Simulation summary

| Crystal | Space group | experiment | Theory | Result |
|---|---|---|---|---|
| tetragonal Mn2MgLiGeAs | P4mm | - | r2SCAN meta-GGA | αV/3 at 300 K (r2SCAN, full QHA) 20.4 10⁻⁶/K; r²SCAN fraction of the positive part of CTE(300 K) compensated by modes with γi < 0 0.00 % |
| ZnIn2GeN4 | I-4 | - | r2SCAN+rVV10 | αV/3 at 300 K (r2SCAN, full QHA) 4.1 10⁻⁶/K; r²SCAN fraction of the positive part of CTE(300 K) compensated by modes with γi < 0 4 % |
| tetragonal thorium dicarbide (ThC2) | I4/mmm | ThC2 (C2/c): linear thermal expansion coefficient 8.5 10⁻⁶/K (298 K) | r2SCAN meta-GGA | αV/3 at 300 K (r2SCAN, full QHA) 7.6 10⁻⁶/K; r²SCAN fraction of the positive part of CTE(300 K) compensated by modes with γi < 0 0.00 %; thermal pressure slope ΔPth/ΔT from 300 to 1000 K (r2SCAN) 3.48 MPa/K |
| delafossite CuAlO2 | R-3m | linear thermal expansion coefficient 4.1 10⁻⁶/K (delafossite, along c, 298 to 1273 K) | r2SCAN meta-GGA | αV/3 at 300 K (r2SCAN, full QHA) 6.6 10⁻⁶/K; r²SCAN fraction of the positive part of CTE(300 K) compensated by modes with γi < 0 0.00 %; r2SCAN lattice thermal conductivity to linear CTE ratio κL/α at 300 K 9.69 MW/m |
| hexagonal Al4Ho5 | P6_3/mcm | - | r2SCAN meta-GGA | αV/3 at 300 K (r2SCAN, full QHA) 13.6 10⁻⁶/K; r²SCAN fraction of the positive part of CTE(300 K) compensated by modes with γi < 0 0.00 % |
| L12 Ni3Mn | Pm-3m | - | r2SCAN meta-GGA | αV/3 at 300 K (r2SCAN, full QHA) 12.0 10⁻⁶/K; r²SCAN fraction of the positive part of CTE(300 K) compensated by modes with γi < 0 0.00 %; product of the modulus of elasticity E and the squared mean coefficient of linear thermal expansion at 300 K from r²SCAN 32.7 J/(m³ K²) |
| CsMgF3 | Pm-3m | - | r2SCAN meta-GGA | αV/3 at 300 K (r2SCAN, full QHA) 24.9 10⁻⁶/K; r²SCAN fraction of the positive part of CTE(300 K) compensated by modes with γi < 0 0.00 % |
| hexagonal Nb3ScO6 | P6_322 | - | r2SCAN meta-GGA | αV/3 at 300 K (r2SCAN, full QHA) 6.0 10⁻⁶/K; r²SCAN fraction of the positive part of CTE(300 K) compensated by modes with γi < 0 0.00 %; r2SCAN lattice thermal conductivity to linear CTE ratio κL/α at 300 K 4.46 MW/m |
| delafossite CuScO2 | R-3m | - | r2SCAN meta-GGA | αV/3 at 300 K (r2SCAN, full QHA) 3.7 10⁻⁶/K; r²SCAN fraction of the positive part of CTE(300 K) compensated by modes with γi < 0 37 %; r2SCAN lattice thermal conductivity to linear CTE ratio κL/α at 300 K 6.14 MW/m |
| CoMn3N4 | C2/m | - | r2SCAN meta-GGA | αV/3 at 300 K (r2SCAN, full QHA) 10.6 10⁻⁶/K; r²SCAN fraction of the positive part of CTE(300 K) compensated by modes with γi < 0 0.00 % |
| tetragonal V4Ca4Na4KO16F | I-4 | - | r2SCAN meta-GGA | αV/3 at 300 K (r2SCAN, full QHA) 18.0 10⁻⁶/K; r²SCAN fraction of the positive part of CTE(300 K) compensated by modes with γi < 0 0.00 %; mean linear CTE mismatch with 17 × 10⁻⁶/K at 300 K (r2SCAN) 0.5 10⁻⁶/K |
| tetragonal aluminum antimonate (AlSbO4) | I4_1md | - | r2SCAN meta-GGA | αV/3 at 300 K (r2SCAN, full QHA) 4.7 10⁻⁶/K; r²SCAN fraction of the positive part of CTE(300 K) compensated by modes with γi < 0 1 %; r2SCAN lattice thermal conductivity to linear CTE ratio κL/α at 300 K 6.39 MW/m |
| ZrFe5 | F-43m | - | r2SCAN meta-GGA | αV/3 at 300 K (r2SCAN, full QHA) 8.7 10⁻⁶/K; r²SCAN fraction of the positive part of CTE(300 K) compensated by modes with γi < 0 0.00 % |
| calcite-type chromium borate | - | linear thermal expansion coefficient 6 10⁻⁶/K (powder, 295 to 903 K, high-temperature X-ray diffraction) | r2SCAN meta-GGA | αV/3 at 300 K (r2SCAN, full QHA) 4.9 10⁻⁶/K; r²SCAN fraction of the positive part of CTE(300 K) compensated by modes with γi < 0 0.00 %; r2SCAN lattice thermal conductivity to linear CTE ratio κL/α at 300 K 10.24 MW/m |
| ZnAl2S4 | I-4 | - | r2SCAN meta-GGA | αV/3 at 300 K (r2SCAN, full QHA) 7.0 10⁻⁶/K; r²SCAN fraction of the positive part of CTE(300 K) compensated by modes with γi < 0 2 % |
| hexagonal CoLaTeO6 | P6_322 | - | r2SCAN meta-GGA | αV/3 at 300 K (r2SCAN, full QHA) 4.1 10⁻⁶/K; r²SCAN fraction of the positive part of CTE(300 K) compensated by modes with γi < 0 4 %; r2SCAN lattice thermal conductivity to linear CTE ratio κL/α at 300 K 3.00 MW/m |